Calculated properties

| formula | space group | case | theory | remark | result | measured |
|---|---|---|---|---|---|---|
| hexagonal bismuth tellurochloride | P6₃mc | - | vdW-DF-cx | - | cell volume per atom 32.5 Å^3/atom | - |
| ZrO2 | P42/nmc | on the r2SCAN structure | r²SCAN with independent particles and G0W0's gap | - | optical dielectric constant 4.54 | electronic permittivity = 4.9 (tetragonal, orientation average) |
| monoclinic NiSO₄·H₂O | C2/c | - | r²SCAN, Reuss's bound, as under hydrostatic pressure | - | bulk modulus B 65 GPa | bulk modulus = 60 GPa (monoclinic kieserite type (alpha), high-pressure crystallography) |
| monoclinic germanium phosphide | - | - | PBEsol | - | cell volume per atom 19.6 Å^3/atom | volume = 20.75 Å³/atom (90 K, diffraction) |
| hexagonal cesium manganese bromide | P6₃/mmc | - | r²SCAN+U+rVV10 | in its own antiferromagnetic order | net magnetic moment μ 0.00 μB per atom | - |
| double perovskite barium magnesium tungstate | Fm3̄m | - | r²SCAN+rVV10, corrected for spin-orbit coupling | - | calculated energy gap 3.30 eV | - |
| 7M weberite calcium pyrotantalate | - | - | PBEsol | - | cell volume per atom 12.8 Å^3/atom | Ca2Ta2O7 (Fd-3m): volume = 12.67 Å³/atom (diffraction) |
| hexagonal CeCo₃B₂ | P6/mmm | - | PBE | - | vL 6.54 km s⁻¹; transverse sound velocity 3.67 km s⁻¹; Debye temperature 544 K | Debye temperature = 278 K (calorimetric, specific heat) |